[GGA-PBEsol] CoNiTi2O6 [R3], neutral Ti vacancy (site 2 of 2), 40-atom cell (remark: not the ground state): calculated widest gap in the density of states around EF = 0.313 eV, calculated energy separation between the highest filled and lowest empty states = 0.231 eV
[HSE] YSc2In2N5 [R3m], neutral antisite Sc on the In sublattice (ScIn) (site 1 of 2), supercell size: 30 atoms: calculated widest gap in the density of states around EF = 1.863 eV, calculated energy separation between the highest filled and lowest empty states = 1.863 eV
[r2SCAN+rVV10] ordered Sb2S0.5Se1.5Te [P1]: calculated widest gap in the density of states around EF = 0.475 eV, calculated energy separation between the highest filled and lowest empty states = 0.475 eV
[GGA-PBE] ordered Sc0.4In0.2Al0.4N [R3m], O on the N site (ON) (site 1 of 5), x_O = 6.67%: calculated widest gap in the density of states around EF = 1.400 eV, calculated energy separation between the highest filled and lowest empty states = 0.000 eV
[HSE03] GaAl2B3N6 [P3m1], Ge substituting for B (site 2 of 3), 1 in 12 (remark: doubtful: the moment doesn't fit the electron count, so bands are partly filled on this k-mesh): calculated widest gap in the density of states around EF = 1.792 eV, calculated energy separation between the highest filled and lowest empty states = 0.000 eV, total spin moment per cell = 0.778 Bohr magnetons, maximum local spin moment = 0.121 Bohr magnetons
[r²SCAN] KLaTi2O6 [P4/mmm], Ca on the K site (CaK), substitution level 1/4: calculated widest gap in the density of states around EF = 2.502 eV, calculated energy separation between the highest filled and lowest empty states = 0.000 eV
[LDA] monoclinic ZrO2 [P21/c], N substituting for O (4-fold site), 6.25% N: calculated widest gap in the density of states around EF = 2.788 eV, calculated energy separation between the highest filled and lowest empty states = 0.235 eV; vs lab value: undoped ZrO2 (P21/c): band gap 5.5 eV
[GGA-PBE] In2O3 [Pbcn], Ga substituting for In, 12.5% Ga: calculated widest gap in the density of states around EF = 1.063 eV, calculated energy separation between the highest filled and lowest empty states = 1.063 eV; vs lab value: undoped In2O3 (Ia-3): band gap 2.7 eV (300 K, indirect)
[AM05] Al5P3As2 [Cm], neutral As vacancy (site 2 of 2), 30-atom cell: calculated widest gap in the density of states around EF = 0.654 eV, calculated energy separation between the highest filled and lowest empty states = 0.000 eV
[GGA-PBE] ordered In0.5Al0.5Sb [P-4m2], neutral Al vacancy (VAl), supercell size: 32 atoms: calculated widest gap in the density of states around EF = 0.246 eV, calculated energy separation between the highest filled and lowest empty states = 0.000 eV
[HSE03] WMoS2Se2 [P-6m2], Sb substituting for Mo, 1 in 4: calculated widest gap in the density of states around EF = 0.220 eV, calculated energy separation between the highest filled and lowest empty states = 0.000 eV; vs lab value: WMoS2Se2 (alloy, P63/mmc): optical gap 1.74 eV (nanostructure, UV-Vis absorbance)
[GGA-PBEsol] ordered Mg0.6Zn0.4O [Immm]: calculated widest gap in the density of states around EF = 2.217 eV, calculated energy separation between the highest filled and lowest empty states = 2.217 eV
[GGA-PBEsol] ferroelectric LiTaO3, N on the O site (NO), x_N = 8.33%: calculated widest gap in the density of states around EF = 2.031 eV, calculated energy separation between the highest filled and lowest empty states = 0.081 eV; vs lab value: undoped LiTaO3 (R3c): band gap 4.7 eV
[GGA-PBEsol] YNbO4 [P21]: calculated widest gap in the density of states around EF = 2.570 eV, calculated energy separation between the highest filled and lowest empty states = 2.570 eV; vs lab value: YNbO4 (C2/c): band gap 4.1 eV (powder, absorption edge and luminescence excitation)
[r²SCAN] ordered In0.25Ga0.75N [P63mc], Al on the Ga site (AlGa), substitution level 1/12: calculated widest gap in the density of states around EF = 1.651 eV, calculated energy separation between the highest filled and lowest empty states = 1.651 eV; vs lab value: In0.25Ga0.75N (alloy, wurtzite, P63mc): band gap 2.71 eV (film, spectroscopic ellipsometry)
[GGA-PBE] ordered Cd0.4Zn0.6S0.8Se0.2 [R3m], neutral Zn vacancy (VZn) (next to 4 S), supercell size: 40 atoms (remark: doubtful: the moment doesn't fit the electron count, so bands are partly filled on this k-mesh): calculated widest gap in the density of states around EF = 1.211 eV, calculated energy separation between the highest filled and lowest empty states = 0.000 eV
[HSE03] SiGe [Imm2], neutral Ge-on-Si antisite (site 5 of 5), 30-atom cell: calculated widest gap in the density of states around EF = 0.767 eV, calculated energy separation between the highest filled and lowest empty states = 0.767 eV; vs lab value: Si0.5Ge0.5 (alloy, amorphous): optical gap 1.45 eV (film, hydrogenated a-Si,Ge:H, about 50 at.% Ge, glow discharge, Tauc plot)
[HSE06@PBE] ordered AlP0.5Sb0.5 [Ima2], As on the P site (AsP) (site 2 of 2), substitution level 1/8: calculated widest gap in the density of states around EF = 0.912 eV, calculated energy separation between the highest filled and lowest empty states = 0.912 eV
[GGA-PBEsol] M-type LuTaO4, Nb on the Ta site (NbTa), substitution level 1/4: calculated widest gap in the density of states around EF = 3.608 eV, calculated energy separation between the highest filled and lowest empty states = 3.608 eV
[HSE] V2Cl3Br3, sheet (remark: doubtful: the cells may differ in a second way, such as a distortion that only some of them made, so their differences needn't come from the stated change): calculated widest gap in the density of states around EF = 1.556 eV, calculated energy separation between the highest filled and lowest empty states = 1.542 eV
[B3LYP] wurtzite BeO [P63mc], ε_biaxial = +2.4%, strain plane (0001): calculated widest gap in the density of states around EF = 9.308 eV, calculated energy separation between the highest filled and lowest empty states = 9.308 eV; vs lab value: unstrained BeO (P63mc): band gap 10.6 eV
[LDA] CdZn4Se5 [R3m]: calculated widest gap in the density of states around EF = 0.640 eV, calculated energy separation between the highest filled and lowest empty states = 0.640 eV; vs lab value: Cd0.2Zn0.8Se (alloy, zincblende, F-43m): band gap 2.37 eV (film, 300 K, spectroscopic ellipsometry)
[HSE06@PBE] orthorhombic CaCl2 [Pnnm]: calculated widest gap in the density of states around EF = 7.219 eV, calculated energy separation between the highest filled and lowest empty states = 7.219 eV; vs lab value: band gap 10.5 eV (single crystal, XPS and quantum yield)
[PBE+D3] Zn6S5Se [P3m1], Sb on the S site (SbS) (site 3 of 5), substitution level 1/20 (remark: doubtful: the moment doesn't fit the electron count, so bands are partly filled on this k-mesh): calculated widest gap in the density of states around EF = 1.011 eV, calculated energy separation between the highest filled and lowest empty states = 0.000 eV